Compound	Symmetry	System	Method	Atomic volume [Å³/atom]	experimental value
TaMoN2	P-6, hexagonal	+3% axial strain in the [11-20] direction	PBEsol	11.1	-
Ge3Si3N8	P-6, hexagonal	biaxially strained by -2.25% in the (0001) plane	PBEsol	11.1	-
Al	-	-	PBE	16.4	volume = 16.41 Å³/atom (diffraction)
ZrTe2	P-3m1, trigonal	-	r2SCAN+rVV10	31.0	-
BaSr2Nb3O9	P4/mmm, tetragonal	biaxially strained by -1.5% in the (001) plane	PBEsol	12.9	-
LuCr4Si2	Pnnm, orthorhombic	-	PBE	14.1	-
Ga5AlN6	R3, rhombohedral	-	GFN1-xTB (tight binding)	12.8	-
SnSi3	P21/m, monoclinic	-	optB88-vdW	24.2	-